Task: estimate the r²SCAN result for RuFeAl₂ in P4/mmm, #123 (pressurized to 4 GPa).
Answer: density of states within about 0.2 eV of the Fermi level 0.755 states/eV per atom, mean Fermi velocity 3.694 10⁵ m/s and spin polarisation near the Fermi level -53.71 %

Q: What does r²SCAN give for Mg₃ZnO₄ in Pm3̄m, #221 (strained +0.75% in shear between [001] and [110])?
A: The static dielectric constant is 12.3.

Task: estimate the r²SCAN result for Sn₃Si₇ in R3m, #160 (-2% isotropic strain within the (0001) plane) (remark: doubtful).
Answer: density of states within about 0.2 eV of the Fermi level 0.068 states/eV per atom

Q: What does PBEsol give for YP2 in P6/mmm?
A: The calculated band gap is 0.00 eV.

Task: estimate the r²SCAN result for Th₅Sb₃ in P6₃/mcm, #193 (pressurized to 2 GPa).
Answer: change in volume -2.452 %

Q: What does PBE give for HfZrO₄ in P2₁/m, #11 (strained +1.12% in shear between [001] and [010])?
A: The energy relative to the unstrained cell is 0.255 meV/atom and the shear stress is 0.643 GPa.

Q: What does rev-vdW-DF2 give for Ga₂Se₂Te in R3m, #160?
A: The volume is 23.7 Å³ per atom.
As measured, Ga2Se2Te (I41md) has a volume of 28.26 Å³/atom (diffraction).

Q: What does SCAN give for YLuAl₂O₆ in R3, #146 (in the LuBiAl₂O₆ lattice)?
A: The calculated smallest direct gap is 5.662 eV.

Task: estimate the TASK result for Zr₃Se₂S₄ in P1̄, #2 (+1% isotropic strain within the (001) plane) (remark: doubtful).
Answer: electron effective mass 0.70 electron masses

Task: estimate the r²SCAN result for TaW₃Si₃Ge in Pmm2, #25.
Answer: density of states within about 0.2 eV of the Fermi level 0.487 states/eV per atom

Q: What does SevenNet-l3i5 (machine-learned potential) give for InGaAl₂Sb₄ in R3m, #160?
A: The elastic constant C44 is 13.70 GPa.

Task: estimate the LDA result for BAs in P63/mmc.
Answer: volume 17.6 Å³ per atom
In experiments on BAs (F-43m), the volume is 13.63 Å³/atom (diffraction).

Q: What does PBE give for TaNbCN in Pm, #6 (uniaxially strained by +1.5% along [100])?
A: The density of states within about 0.2 eV of the Fermi level is 0.583 states/eV per atom, the energy relative to the unstrained cell is 0.775 meV/atom and the uniaxial stress, positive in tension is 1.390 GPa.

Task: estimate the PBE result for orthorhombic Ni₂Ge (-3% isotropic strain within the (100) plane).
Answer: volume 11.9 Å³ per atom

Q: What does PBEsol give for TaNb₄N₅ in Cm, #8 (uniaxially strained by -1% along [001])?
A: The volume is 10.6 Å³ per atom.

Task: estimate the PBEsol result for Ni8GeSi7 in Cm (+1.6% biaxial strain in the (001) plane).
Answer: density of states within about 0.4 eV of the Fermi level 0.304 states/eV per atom and mean in-plane stress, positive in tension 3.059 GPa

Q: What does MACE-MPA-0 (machine-learned potential) give for PtCoOSe in R3m, #160 (uniaxially strained by +1.5% along [11̄00]) (remark: doubtful: it relaxed to a cell whose proportions differ from the given one's by over 8%)?
A: The energy relative to the unstrained cell is -0.156 meV/atom and the uniaxial stress, positive in tension is -0.183 GPa.

Task: estimate the r²SCAN result for vacancy-ordered double perovskite Rb2HfCl6 in Fm-3m.
Answer: lowest optical phonon at the zone centre (negative if imaginary) 18.97 cm⁻¹

Q: What does PBEsol give for spinel MnGa₂O₄?
A: The lowest optical phonon at the zone centre (negative if imaginary) is 128.3 cm⁻¹.

Q: What does PBEsol give for Cs₂PtGe₂ in P3̄m1, #164 (remark: doubtful: the gap is so narrow that the bands may be inverted)?
A: The hole mass (harmonic mean over directions) is 0.437 m_e.

Task: estimate the PBE result for perovskite KNiF₃ (-0.75% isotropic strain within the (001) plane) (remark: not the ground state).
Answer: largest spin moment on one atom 1.679 μB, energy relative to the unstrained cell 0.780 meV/atom and mean in-plane stress, positive in tension -1.197 GPa
In experiments on unstrained KNiF3 (perovskite, Pm-3m), the ordered moment is 2.2 μB (for Ni).

Task: estimate the SevenNet-l3i5 (machine-learned potential) result for Li2BiAsF12 in P-1 (remark: without LO-TO splitting).
Answer: highest zone-center phonon 653 cm⁻¹

Task: estimate the rev-vdW-DF2 result for BiTeI in P2₁/c, #14 (in the AuTeI lattice).
Answer: calculated band gap 0.59 eV
Measurements on BiTeI (trigonal layered ambient-pressure phase, P3m1) find a band gap of 0.38 eV.

Task: estimate the GLLB-SC result for YGaSc2Al2N6 in C2.
Answer: calculated band gap 2.94 eV